Calculations on DyCuCd (space group P-62m) with r²SCAN yield an electron-phonon resistivity at 300 K of 24.1 μΩ cm.
With r²SCAN, we obtain for the (10-17) surface plane of Cr3Tc2C4 (space group R3m) (no spin) a specific surface energy of 3.06 J/m^2.
Calculations on ilmenite-type ZnGeO3 (space group R-3) with G₀W₀@r2SCAN, with spin-orbit coupling where it matters, averaged at 300 K, over all directions yield an avg. mh* at the G0W0 level of 2.72 m_e.
When HgSe (F-43m) is measured, the shear modulus is 14.8 GPa (isotropic average of measured elastic constants). With r2SCAN+D4, we obtain for zinc-blende HgSe (space group F-43m) a shear modulus G of 13 GPa and a Young's modulus (Y) of 36 GPa.
Calculations on K6NaGeVO8 (space group P-1) with HSE06 yield an E_f of -1.92 eV per atom.
Calculations on Sn2GeSi (space group I-42d) with HSE06's gap, shifted by Allen-Heine-Cardona theory (r2SCAN) and a learned potential's expansion (of a structure that only it relaxed) yield an Eg (300 K, r2SCAN phonons) of 0.47 eV.
With r2SCAN+rVV10, we obtain for MgGa2Te2Se2 (space group C2) a theoretical band gap of 2.01 eV.
Calculations on the (102) surface plane of Sc2RuAl (space group P4/mmm) with r²SCAN yield a specific surface energy of 1.69 J/m^2.